DFT results

WHfS$_4$, two-dimensional (2D) nanosheet, using the WMoS$_4$ cell parameters by HSE06 => calculated VBM–CBM gap 0.00 eV
cubic Laves phase CaAl$_2$ by LDA (VWN) => calculated VBM–CBM gap 0.00 eV
PdNiGeSi (space group Pm), ε$_{biax}$ = +1.5% in the (001) plane by PBE => calculated VBM–CBM gap 0.00 eV
RbAsF6 (space group R-3) by SCAN => calculated VBM–CBM gap 5.87 eV
HfZr$_3$S$_8$ (space group I$\bar{4}$2m), under 1.5 GPa pressure by HSE06@PBE => calculated VBM–CBM gap 2.01 eV
ZrTi$_3$Si$_2$Ge$_2$ (space group Pmm2), under 16 GPa pressure by r²SCAN => calculated VBM–CBM gap 0.00 eV
Sc2O3 (space group R-3c), +2% uniaxial strain along [0001], other dimensions held by PBE => calculated VBM–CBM gap 4.21 eV [experiment: unstrained Sc2O3 (Ia-3): band gap = 6.3 eV]
TaNbP$_2$ (space group Imm2), +3% biaxial (001) strain at constant perpendicular cell length by HSE06 (remark: doubtful: the step to a band edge, which was taken from another method's bands, may not hold here) => calculated VBM–CBM gap 0.17 eV
Zn$_2$AgAl (space group F$\bar{4}$3m), using the Li$_2$AgAl cell parameters by SCAN => calculated VBM–CBM gap 0.00 eV
RbKSn$_2$O$_3$ (space group R$\bar{3}$m), ε$_{biax}$ = -0.5% in the (0001) plane by HSE06@PBE => calculated VBM–CBM gap 1.60 eV
ScTaO4 (space group Pnc2) by PBE => calculated VBM–CBM gap 3.52 eV
AuGaBr$_4$ (space group C2/m), under 3 GPa pressure by HSE06@PBE => calculated VBM–CBM gap 2.23 eV
Ta$_2$Zr$_3$Al (space group R32) by PBEsol => calculated VBM–CBM gap 0.00 eV
CdZn5S6 (space group P3m1) by PBE0@PBE => calculated VBM–CBM gap 3.34 eV
Pb$_2$OSe (space group P$\bar{4}$m2) by r²SCANh => calculated VBM–CBM gap 0.74 eV
ScInN$_2$ (space group C2/m) by HSE06 => calculated VBM–CBM gap 2.60 eV
HgZn$_7$S$_6$Se$_2$ (space group Cm) by HSE06 => calculated VBM–CBM gap 2.27 eV
Li$_6$WO$_6$ (space group R$\bar{3}$) by r²SCAN => calculated VBM–CBM gap 3.65 eV
KLaHf2O6 (space group Pmm2) by r²SCAN => calculated VBM–CBM gap 4.11 eV
Si$_3$Ge$_5$ (space group P3m1) by PBE => calculated VBM–CBM gap 0.31 eV
Sc$_2$CS (space group P3m1) by PBE => calculated VBM–CBM gap 1.30 eV
cubic SrNbO$_3$ by TPSS => calculated VBM–CBM gap 0.00 eV
KI (space group Pm-3m), +2.4% biaxial strain in the (110) plane by GW (G0W0@LDA) => calculated VBM–CBM gap 5.12 eV [experiment: unstrained KI (Fm-3m): band gap = 6.17 eV]
TiSnS$_4$, two-dimensional (2D) nanosheet, biaxial in-plane strain ε = -1% by HSE06 => calculated VBM–CBM gap 0.77 eV